Computed values

Task: estimate the HSE06@PBE result for CdHgS2 (P-4m2).
Answer: computed widest gap near the Fermi level 1.125 eV and computed gap between filled and empty levels 1.125 eV

Q: What does r2SCAN meta-GGA give for Ta_Hf in a sheet of ZrHfS4 (dopant: Ta, 16.7%)?
A: The computed widest gap near the Fermi level is 1.334 eV and the computed gap between filled and empty levels is 0.000 eV.

Task: estimate the HSE03 result for Pb substituting for Bi (3-fold site) in BiSbS3 (Cm) (1 in 6) (remark: doubtful).
Answer: computed widest gap near the Fermi level 0.627 eV and net spin moment of the cell 1 μB

Q: What does r2SCAN0+D4 give for neutral O_i in In4NPAs2 (P1, No. 1) (calculated in a cell of 32 atoms) (remark: doubtful: the step to a band edge, which was taken from another method's bands, may not hold here)?
A: The computed widest gap near the Fermi level is 0.431 eV and the computed gap between filled and empty levels is 0.431 eV.

Q: What does HSE06 hybrid DFT give for SnSi5C6 (P3m1)?
A: The computed widest gap near the Fermi level is 1.741 eV and the computed gap between filled and empty levels is 1.741 eV.

Q: What does mBJ give for S_N (site 2 of 4) in alpha-Si3N4 (P31c, No. 159) (1 in every 16 substituted)?
A: The computed widest gap near the Fermi level is 4.250 eV and the computed gap between filled and empty levels is 0.000 eV.
In experiments on undoped Si3N4 (P31c), the optical gap is 5.6 eV (powder, diffuse reflectance edge).

Task: estimate the DFT-LDA result for Mo2S3Se (P3m1, No. 156).
Answer: computed widest gap near the Fermi level 0.624 eV and computed gap between filled and empty levels 0.624 eV
Experimentally, Mo2S3Se (alloy, P63/mmc) has an optical gap of 1.79 eV (1 layer, photoluminescence).

Q: What does HSE03 give for Mn substituting for Zn in MgZnO2 (R3m) (1 in 7) (remark: doubtful)?
A: The computed widest gap near the Fermi level is 2.129 eV.
Experimentally, Mg0.5Zn0.5O (alloy) has a band gap of 4.5 eV (film).

Q: What does HSE06@PBE give for neutral V_Te (site 5 of 5) in Mo2W2Se3Te5 (P3m1, No. 156) (calculated in a cell of 36 atoms)?
A: The computed widest gap near the Fermi level is 0.947 eV and the computed gap between filled and empty levels is 0.947 eV.

Q: What does HSEsol give for GeSb2S4 (R3m, No. 160)?
A: The computed widest gap near the Fermi level is 0.284 eV and the computed gap between filled and empty levels is 0.284 eV.

Q: What does DFT-LDA give for neutral Sb_Al (next to 1 As and 3 Sb) in Al8P3As2Sb3 (P3m1, No. 156) (calculated in a cell of 48 atoms)?
A: The computed widest gap near the Fermi level is 0.506 eV and the computed gap between filled and empty levels is 0.506 eV.

Task: estimate the PBE0 result for neutral Zn_i in ZnCd3S4 (P-42m, No. 111) ((001)-oriented, in-plane biaxial strain of -0.5%, supercell size 32 atoms).
Answer: computed widest gap near the Fermi level 2.117 eV and computed gap between filled and empty levels 2.117 eV

Q: What does HSE06 hybrid DFT give for neutral O_i in Mg6SbAs3 (Cm, No. 8) (calculated in a cell of 30 atoms)?
A: The computed widest gap near the Fermi level is 1.250 eV and the computed gap between filled and empty levels is 1.250 eV.

Q: What does PBE0+D3(BJ) give for ScInN2 (Pmn21)?
A: The computed widest gap near the Fermi level is 3.179 eV and the computed gap between filled and empty levels is 3.179 eV.

Task: estimate the PBE+D3(BJ) result for As_O in Be2KBO3F2 (R32, No. 155) (1 in every 12 substituted).
Answer: computed widest gap near the Fermi level 2.758 eV and computed gap between filled and empty levels 0.974 eV
Experimentally, undoped Be2KBO3F2 (R32) has an optical gap of 9.7 eV (7 K, lowest).

Q: What does HSE06 hybrid DFT give for AlScInN3 (P3m1)?
A: The computed widest gap near the Fermi level is 2.865 eV and the computed gap between filled and empty levels is 2.865 eV.